Simulation summary

optB88-vdW run on Au3TaTe4 (P-42m) finished: density of states N(E) averaged over approximately EF ± 0.2 eV = 0.124 states/eV per atom
r2SCAN run on Ta3N5 (Cmcm, No. 63), uniaxial strain ε = -1.5% along [100] finished: volume = 12.8 Å³ per atom; vs observed: unstrained Ta3N5 (Cmcm): volume = 12.82 Å³/atom (diffraction)
HSEsol run on ZrRuCoAl (F-43m, No. 216), in the ZrRuCoGa lattice finished: magnetic moment per atom = 0.00 μ_B/atom
HSE06 run on Cd3Be5S4Se4 (P3m1, No. 156), 16 GPa finished: volume = 16.5 Å³ per atom
r2SCAN run on trirutile ZnTa2O6, (100)-plane biaxial strain: +1.5% (remark: doubtful: two programs disagree under PBEsol) finished: extinction coefficient at 193 nm = 1.461
rev-vdW-DF2 run on C2Cl4N3P (Cmcm, No. 63) finished: calculated minimum direct band gap = 3.552 eV
PBEsol run on Sr2SnGeP4 (I-4, No. 82) (remark: doubtful) finished: mean clamped-ion dielectric constant = 10.73, n_avg (long-wavelength limit, mean over directions) = 3.276
LDA run on MnPd (P4/mmm, No. 123), uniaxial ε_[001] = +1.5%, ε⊥ = 0 finished: density of states N(E) averaged over approximately EF ± 0.4 eV = 0.584 states/eV per atom, maximum local spin moment = 3.710 μ_B; vs observed: unstrained MnPd (CuAuI type, P4/mmm): ordered moment = 4.4 μB (for Mn, 298 K, neutron diffraction)
r2SCAN+rVV10 run on Ga2Al2B3N7 (Imm2, No. 44) finished: electron effective mass m* = 0.60 m0
evGW@r2SCAN run on HfTiS3Se (Cm, No. 8), [001], [010] shear strain component = +3.6% finished: calculated minimum direct band gap = 1.319 eV
PET-OMat-S (machine-learned potential) run on PdAu5Ni4 (Cmmm, No. 65) finished: volume = 14.8 Å³ per atom
r2SCAN+SOC run on Au4SnGeSb2 (Imma, No. 74), Imma chemical order, 46% hetero-pairs finished: density of states N(E) averaged over approximately EF ± 0.4 eV = 0.404 states/eV per atom
WC run on MgSiO3 post-perovskite (Cmcm) (remark: doubtful) finished: reciprocal of the direction-averaged inverse hole effective mass = 1.232 m0
MACE-MPA-0 (machine-learned potential) run on Cr5Ga2C3 (R-3m, No. 166) finished: lowest optical phonon frequency at Γ (imaginary shown as negative) = 60.06 cm-1
r2SCAN run on Fe3Si (Fm-3m) finished: maximum local spin moment = 2.610 μ_B; vs observed: ordered moment = 2.4 μB (for Fe)
LDA run on Li2HfF6 (P312, No. 149) (remark: doubtful: it includes the strain energy of another functional's geometry) finished: formation energy from the elements = -3.58 eV atom⁻¹
rev-vdW-DF2 run on CdPb4S3Se2 (I4/mmm, No. 139) finished: reciprocal of the direction-averaged inverse hole effective mass = 0.295 m0
LDA+U run on FeOI (P2/c, No. 13) finished: maximum local spin moment = 3.901 μ_B
PET-OMAD-S (machine-learned potential) run on InGa3Al3P7 (R3m) finished: lowest optical phonon frequency at Γ (imaginary shown as negative) = 39.09 cm-1
HSE12s run on Fe3CoPtNi7 (Pmmm, No. 47), (001)-plane biaxial strain: +0.5% finished: density of states N(E) averaged over approximately EF ± 0.4 eV = 0.232 states/eV per atom, DOS spin polarization near EF = -24.93 %, maximum local spin moment = 3.544 μ_B
PET-OMAD-S (machine-learned potential) run on SrIn2 (P6/mmm, No. 191) finished: arithmetic mean of the Voigt and Reuss shear moduli = 16.14 GPa, polycrystalline Young's modulus (Hill) = 40.57 GPa, C11 = 73.16 GPa, C12 = 23.49 GPa, C13 = 26.62 GPa, C33 = 21.51 GPa
r2SCAN run on KBe2F5 (C2), +1% uniaxial strain along [001], other dimensions held finished: E_strain = -0.155 meV atom⁻¹, stress along the uniaxial loading direction (positive for tension) = 0.289 GPa
PET-OMat-S (machine-learned potential) run on Mn4Pt5 (I4/mmm) (remark: without LO-TO splitting) finished: top zone-centre optical mode = 253 cm-1
MACE-MPA-0 (machine-learned potential) run on PbMg4SSe4 (R3m, No. 160) finished: compression modulus = 59 GPa
vdW-DF3-opt2 run on rhombohedral Se (R-3, No. 148), 1.5 GPa finished: electron effective mass m* = 0.20 m0
HSE06+D3(BJ) run on C2ZnN2Se2 (C2/m, No. 12), 0.5 GPa finished: calculated bandgap energy = 2.11 eV
r2SCAN run on KScTe2 (R-3m, No. 166) finished: formation energy from the elements = -1.49 eV atom⁻¹
HSE06 run on Mg2Zn3S2Se3 (Imm2), +2% biaxial strain in the (010) plane finished: cell parameter a = 4.090 angstrom, length of lattice vector b = 3.962 angstrom, unit-cell edge length c = 29.11 angstrom, density ρ = 3.842 g/cm^3, nearest-neighbor distance averaged over all atoms = 2.463 angstrom, d_min(Mg–first shell) = 2.465 angstrom
HSE06 run on Al8N4AsP3 (Cm, No. 8) finished: volume = 14.8 Å³ per atom
LDA run on CsNaPdSi2 (P-6m2, No. 187) (remark: doubtful: the gap is so narrow that the bands may be inverted) finished: reciprocal of the direction-averaged inverse hole effective mass = 0.417 m0
EAM (force field) run on Pd3Pt2Ni3 (R3m, No. 160) finished: arithmetic mean of the Voigt and Reuss shear moduli = 56.91 GPa, polycrystalline Young's modulus (Hill) = 155.3 GPa, C11 = 291.7 GPa, C12 = 158.8 GPa, C13 = 135.2 GPa, C33 = 280.8 GPa
SevenNet-l3i5 (machine-learned potential) run on InAl2Ga2Sb3As2 (Cm, No. 8) finished: formation energy from the elements = -0.22 eV atom⁻¹